Hf2ZrTiSi8 [Pm], neutral Zr-on-Hf antisite (site 2 of 2), 24-atom cell by PBEsol -> D(E) averaged from about 0.4 eV below to about 0.4 eV above EF 0.243 states/eV per atom
ordered InTe0.5Se0.5 [R3m, No. 160], freestanding sheet, 1-layer-thick film by PBEsol+D3(BJ) (remark: doubtful) -> valence band maximum below the vacuum level 4.86 eV
Be2MgNP [C2/m, No. 12] by PBE (remark: doubtful: it includes the strain energy of another functional's geometry) -> ΔE_mix vs. P-3m1 MgBe2N2 and P-3m1 MgBe2P2 226.8 meV atom⁻¹
alpha-Si3N4 [P31c], Ce substituting for Si (site 1 of 2), 1 in 12 by SCAN -> calculated largest energy gap near the Fermi level 1.839 eV, calculated E_gap (HOMO-LUMO) 1.839 eV; vs measured: undoped Si3N4 (P31c): optical gap 5.6 eV (powder, diffuse reflectance edge)
AlCoNiRu(110) surface [F-43m, No. 216], 6.1 Å thick by PBEsol -> net spin moment 0.36 μ_B/atom
Sn3ZnO4 [I4mm], sheet, 2 layers by PBE+D3(BJ) -> cleavage energy 0.49 J/m^2
alpha-quartz SiO2 [P3221], (0001) surface, 12.7 Å film by PBEsol+D3(BJ) (remark: doubtful: it includes the strain energy of another functional's geometry) -> surface energy γ 2.44 J/m^2; vs measured: SiO2 (quartz, P3121): mean surface energy 0.78 J/m² (powder)
Ge3Si2Sn [P3m1, No. 156], neutral Ge vacancy (next to 4 Si), 24 atoms per supercell, pure elements as reference by PBEsol -> formation enthalpy 2.42 eV
In6S3Se2Te [Cm, No. 8], freestanding sheet, 1-layer-thick film by r2SCAN+D3(BJ) (remark: doubtful) -> valence band maximum below the vacuum level 6.42 eV
CoNiGe2Si2 [R-3m], (11-20) surface, 3.9 Å film by PBE -> D(E) averaged from about 0.2 eV below to about 0.2 eV above EF 0.459 states/eV per atom
Ba2ZrHfO6 [P4/mmm] by PBE (remark: doubtful) -> hole effective mass (harmonic mean over directions) 1.286 m_e
Ge2Ru2Th(100) surface [I4/mmm, No. 139], 8.5 Å thick by r2SCAN -> mean nearest-neighbour distance 2.549 Å, film thickness measured between the outermost atomic centers 6.715 Å, minimum atomic pair distance r_min 2.378 Å
3C-CSi [F-43m, No. 216] by LDA -> calculated largest energy gap near the Fermi level 1.386 eV, calculated E_gap (HOMO-LUMO) 1.386 eV; vs measured: band gap 2.36 eV (3C, 300 K)
B1 LuSe by PBE -> cell volume per atom 22.4 Å³ per atom; vs measured: volume 21.67 Å³/atom (diffraction)
Ga2La [P6/mmm, No. 191] by PBE -> cell volume per atom 24.3 Å³ per atom; vs measured: volume 23.71 Å³/atom (diffraction)
AlNi2PTi2 [R3m, No. 160], neutral Ti vacancy (4-fold site), calculated in a cell of 24 atoms by PBE -> average outward relaxation of the first-neighbor shell around the defect -0.028 Å, maximum host-atom displacement Δr_max 0.061 Å